Calculated properties

Pt6GeSi2 in P-6 by r²SCAN → lattice constant a 6.534 Å, lattice constant c 3.619 Å, density 16.13 g/cm³, mean distance to the nearest neighbour 2.458 Å, mean distance from Si to its 9 nearest neighbours 2.544 Å
sodium tantalate in R3c by WC → formation energy -2.69 eV per atom; vs experiment: NaTaO3 (orthorhombic perovskite, Pnma): formation enthalpy = -1378 kJ/mol (powder, 298 K, oxide melt solution calorimetry with thermochemical cycle)